First-principles data

KP3 [I4/mcm] by GGA-PBEsol => density 1.890 g/cm³, mean distance to the nearest neighbour 2.332 Å, lattice constant a 7.476 Å, lattice constant c 8.302 Å, mean distance from the P site to its first shell of neighbours 1.967 Å
scheelite-type yttrium vanadate [No. 88], uniaxial strain ε = +2% along [001] by PET-OMat-S (machine-learned potential) => volume 12.3 Å³/atom; vs lab value: unstrained YVO4 (I41/amd): volume 13.28 Å³/atom (diffraction)